Calculated properties

* Ta4NbVC3 (space group P3m1): MACE-MPA-0 (machine-learned potential) softest optical mode frequency at q = 0 (negative if unstable) 47.22 cm-1
* 2H-CuScO2 (space group #194), ε = +2% along [0001], all other strain components zero: rigid-ion Morse (force field) energy relative to the unstrained structure 7.711 meV/atom, σ (uniaxial, tension positive) 9.373 GPa
* orthorhombic CuIrHf (space group #63), (010) in-plane biaxial strain of -1.6%: HSE12+SOC N(E) within ~0.2 eV of E_F 0.413 states/eV per atom, energy relative to the unstrained structure 6.478 meV/atom, average of the two in-plane principal stresses (tension taken as positive) -4.318 GPa
* tetragonal HfAg2LiNaS4 (space group #111): AM05 (remark: doubtful) harmonic mean of the directional hole effective masses 0.904 m0
* trigonal Mn2SrSb2 (space group #164): PBEsol (remark: not the ground state) unit-cell parameter a 4.259 Å, unit-cell edge length c 7.897 Å, density ρ 5.903 g/cm³, average nearest-neighbor distance ⟨d_NN⟩ 2.737 Å [experiment: a = 4.589, c = 7.753 Å (trigonal CaAl2Si2-type, 300 K, hexagonal setting, powder XRD)]
* monoclinic SnAl3Ca2Ge4 (space group #8): HSE06 (remark: doubtful: the cell and its end members may not have kept one structure) enthalpy of mixing ΔH_mix from the P-3m1 end members CaAl2Ge2 and CaSn2Ge2 45.41 meV/atom
* rhombohedral Zr2CuN (space group #166): LAK N(E) within ~0.2 eV of E_F 0.372 states/eV per atom, average v_F 4.286 10⁵ m/s
* monoclinic HgPdTl2I6 (space group #12): r2SCAN volume 41 Å³ per atom
* cubic perovskite MgCsCl3 (space group #221): HSE06 volume 26 Å³ per atom
* rhombohedral Al4AgSi (space group #166): PET-OMat-S (machine-learned potential) isotropic shear modulus μ (Hill approximation) 24.45 GPa, E_Hill 65.99 GPa, C11 111.2 GPa, C12 63.49 GPa, C13 43.30 GPa, C33 136.2 GPa
* Cu2InGaTe4 (space group I-4), at 8 GPa: SevenNet-0+D3(BJ) (machine-learned potential) (remark: without LO-TO splitting) highest-frequency Γ mode without LO–TO splitting 237 cm-1
* rhombohedral HfSc2MgO6 (space group #148): optB86b-vdW calculated direct band gap 4.759 eV